Task: estimate the DFT-PBEsol result for MnIn$_{3}$Zn$_{2}$S$_{8}$ in #166.
Answer: mean atomic volume 20.3 Å³/atom

Q: What does DFT-PBEsol give for SrCr4Se8 in R-3m (spins alternating (10-10) planes)?
A: The mean atomic volume is 23.8 Å³/atom.

Task: estimate the DFT-PBEsol result for Ni$_{7}$PdSi$_{8}$ in #8 (biaxially strained by -1% in the (010) plane).
Answer: mean atomic volume 12.1 Å³/atom

Task: estimate the rVV10 result for C$_{2}$N$_{2}$S$_{3}$ in #62 (at a pressure of 2 GPa).
Answer: mean atomic volume 16.9 Å³/atom
When C2N2S3 (Pnma) at ambient pressure is measured, the volume is 19.37 Å³/atom (diffraction).